ordered Bi2Se0.5Te2.5 in Cm, at 4 GPa by vdW-DF2 → volume 34.8 Å³/atom
MnP-type nickel monosilicide, ε_biax = -1.2% in the (100) plane by PET-OMAD-S (machine-learned potential) → volume 11.7 Å³/atom; vs experiment: unstrained NiSi (Pnma): volume 12.09 Å³/atom (diffraction)
ordered Sn0.2Si0.3Ge0.5 in Cm by DFT-PBEsol → volume 24.0 Å³/atom
In4Ga4SSe7 in P3m1, at 8 GPa by DFT (LDA) → volume 21.7 Å³/atom